When a neutral Mo monovacancy (VMo) in CHfMo in #156 (27-atom host supercell) is calculated with PBE, the mean outward shift of the defect site's first shell of neighbours is 0.074 Å and the largest shift of a host atom is 0.087 Å. When the orthorhombic yttrium manganite (100) surface (5.6 Å thick film) is calculated with SevenNet-0 (machine-learned potential), the surface energy is 0.98 J/m2. We ran PBEsol on aluminum tantalate (AlTaO₄) in #12 and found that its computed smallest direct gap is 4.397 eV. Measurements on SSeSn (alloy, P-3m1) find a band gap of 1.59 eV (nanostructure, diffuse reflectance). When an isolated sheet of Janus SSeSn in #156 (number of layers: 5) is calculated with HSE06@PBE, the computed band gap is 0.86 eV. When As₃Ga₂In₂P in #160 is calculated with PBEsol+D3(BJ), the computed gap between filled and empty levels is 0.054 eV. When copper(I) sulfate (Cu₂SO₄) in #70 is calculated with PBEsol+D3(BJ), the computed band gap is 1.35 eV. We ran PBEsol on Ga replacing Zn (GaZn) in Al₄NiZn in #97 (1 of 4 replaced) and found that its substitution energy is 0.11 eV. We ran HSE06@PBE on the Al₃As₂Ga₃PSb₃ (101̄0) surface in #157 (6.3 Å thick film) and found that its ionization energy is 5.36 eV. When Mo replacing Hf (MoHf) in HfN₄Ti₂Zr in #139 (1 of 4 replaced) is calculated with PBEsol, the density of states within about 0.4 eV of the Fermi level is 0.402 states/eV per atom. When the (100) surface of NaAg4Br5 in C2/m (6.0 Å film) is calculated with PET-OMat-S (machine-learned potential), the surface energy is 0.15 J/m2. When a neutral Te monovacancy (VTe) in NbSe₃TeW in #156 (24-atom host supercell, chemical potentials taken from the elemental phases) is calculated with PET-MAD-S 1.6 (machine-learned potential) (remark: doubtful: it includes the strain energy of another functional's geometry), the defect formation energy is 1.67 eV. When an isolated sheet of arsenic (As) in #64 (number of layers: 2) is calculated with optB88-vdW, the cleavage energy is 0.48 J/m2.